{"compound": "scandium orthotantalate", "space_group": "C2/m", "method": "MACE-MPA-0 (machine-learned potential)", "shear modulus (Hill average) [GPa]": 56.58, "Young's modulus (Hill average) [GPa]": 151.7, "Poisson's ratio (Hill average)": 0.341, "longitudinal speed of sound in a polycrystal [km/s]": 6.399, "transverse speed of sound in a polycrystal [km/s]": 3.147, "elastic Debye temperature [K]": 436.0}
{"compound": "F1 N1 Pb1 Sn1 Sr6", "space_group": "F-43m", "method": "DFT (r2SCAN)", "volume [Å³ per atom]": 28.6}
{"compound": "zinc aluminum selenide", "space_group": "P-42m", "system": "+1.5% [110] uniaxial strain, lateral dimensions fixed", "method": "HISS", "calculated smallest direct gap [eV]": 3.445, "energy relative to the unstrained cell [meV/atom]": 1.838, "uniaxial stress, positive in tension [GPa]": 1.633, "expt.": "unstrained ZnAl2Se4 (I-4): band gap = 3.5 eV (single crystal, 298 K)"}
{"compound": "SnGeSe4", "space_group": "I-4", "method": "TASK", "calculated band gap [eV]": 2.46}
{"compound": "Ge1 In1 La1", "space_group": "P3m1", "method": "hybrid DFT (HSE06)", "calculated band gap [eV]": 0.00}
{"compound": "ZnAl2GeO6", "space_group": "R3", "method": "GW (G0W0@HSE06)", "calculated band gap [eV]": 6.77}
{"compound": "Ag1 Fe1 O6 Sr2", "space_group": "R-3", "method": "hybrid DFT (HSE06)", "volume [Å³ per atom]": 12.1}
{"compound": "C1 N3 Nb2 Zr2", "space_group": "Cmmm", "method": "PBEsol+DMFT", "calculated band gap [eV]": 0.00}
{"compound": "Ga2 Pd1", "space_group": "I4/mcm", "method": "DFT (r2SCAN)", "calculated band gap [eV]": 0.00}
{"compound": "Cs1 F3 K2", "space_group": "P-3m1", "method": "DFT (r2SCAN)", "static dielectric constant": 6.6}
{"compound": "Ag1 Nb2 Ta1 W4", "space_group": "C2/m", "method": "PET-OMat-S (machine-learned potential)", "remark": "without LO-TO splitting", "highest zone-center phonon [cm⁻¹]": 260}
{"compound": "Ga2 Ge1 Mg1", "space_group": "P4/mmm", "method": "OFR2", "remark": "doubtful: it relaxed to a cell whose proportions differ from the given one's by over 8%", "calculated band gap [eV]": 0.00}
{"compound": "Au1 Nb6 Rh1", "space_group": "Pm-3", "method": "HSE12", "calculated band gap [eV]": 0.00}
{"compound": "ordered Mg0.2Zn0.8O", "space_group": "C2/m", "method": "DFT-PBEsol", "bulk modulus [GPa]": 180}
{"compound": "aluminum orthoarsenate", "space_group": "F-43m", "method": "G0W0+BSE", "binding energy of the lowest direct exciton [eV]": 1.994, "refractive index at 589 nm with excitons": 1.438, "expt.": "AlAsO4 (trigonal, P3121): refractive index = 1.596 (at 589.6 nm)"}
{"compound": "GdAgO2", "space_group": "R-3m", "method": "SOGGA", "volume [Å³ per atom]": 16.7}
{"compound": "Nb1 S4 Sn1", "space_group": "P2/m", "method": "PBEsol+DMFT", "largest lasting moment of a d shell in the paramagnet [μB]": 0.226, "largest instantaneous moment of a d shell [μB]": 1.671, "mass enhancement of the quasiparticles": 1.142}
{"compound": "Ac1 Cs1 Se1 Te1", "space_group": "R3m", "method": "DFT-PBEsol", "lowest optical phonon at the zone centre (negative if imaginary) [cm⁻¹]": 46.80, "mean electronic relative permittivity": 5.542, "long-wavelength refractive index (mean over directions)": 2.354, "birefringence (extraordinary less ordinary index)": -0.220}
{"compound": "Mo4 Se3", "space_group": "R-3m", "system": "keeping the Bi4Se3 lattice", "method": "HISS", "largest spin moment on one atom [μB]": 2.799}
{"compound": "Cl2 Hg1 Sb2 Se2", "space_group": "C2/m", "method": "DFT (r2SCAN)", "formation energy [eV per atom]": -0.50}
{"compound": "N3 P3 Rb2", "space_group": "Fmmm", "method": "M11", "calculated band gap [eV]": 4.97}
{"compound": "Al1 Bi3 S6", "space_group": "R3m", "method": "DFT (LDA)", "electron effective mass [electron masses]": 0.21}
{"compound": "Ni1 Pt1 Ti1 Zn1", "space_group": "I-4m2", "system": "-2.25% strain applied along the [100] axis", "method": "DFT (r2SCAN)", "remark": "without LO-TO splitting", "highest zone-center phonon [cm⁻¹]": 283}
{"compound": "ZnCdP4", "space_group": "Pc", "method": "SevenNet-0 (machine-learned potential)", "bulk modulus [GPa]": 48}
{"compound": "Ge1 Ir1 Ti1", "space_group": "F-43m", "method": "HISS+SOC", "volume [Å³ per atom]": 17.0}
{"compound": "Cs1 Ir1 O2", "space_group": "R-3m", "method": "DFT-PBEsol", "remark": "without LO-TO splitting", "highest zone-center phonon [cm⁻¹]": 521}
{"compound": "skippenite (Bi2Se2Te)", "system": "P = 3 GPa", "method": "r2SCANh", "calculated band gap [eV]": 1.19, "expt.": "Bi2Se2Te (alloy, R-3m) at ambient pressure: band gap = 0.25 eV (ARPES at 10-80 K)"}
{"compound": "TaIrGe", "space_group": "F-43m", "method": "DFT-PBEsol", "electron effective mass [electron masses]": 0.26}
{"compound": "Ag1 O6 P3", "space_group": "P2/m", "method": "DFT (r2SCAN)", "volume [Å³ per atom]": 14.4}
{"compound": "Ba2 La1 O6 Ta1", "space_group": "C2/m", "method": "DFT (r2SCAN)", "remark": "without LO-TO splitting", "highest zone-center phonon [cm⁻¹]": 784}
{"compound": "In1 La7", "space_group": "Fm-3m", "method": "PET-MAD-S 1.6 (machine-learned potential)", "lowest optical phonon at the zone centre (negative if imaginary) [cm⁻¹]": -41.51}
{"compound": "Cu4 Pd1 Y1", "space_group": "R3m", "method": "DFT-PBEsol", "elastic constant C44 [GPa]": 55.95, "Poisson's ratio (Hill average)": 0.326, "longitudinal speed of sound in a polycrystal [km/s]": 4.806, "transverse speed of sound in a polycrystal [km/s]": 2.441, "elastic Debye temperature [K]": 333.0}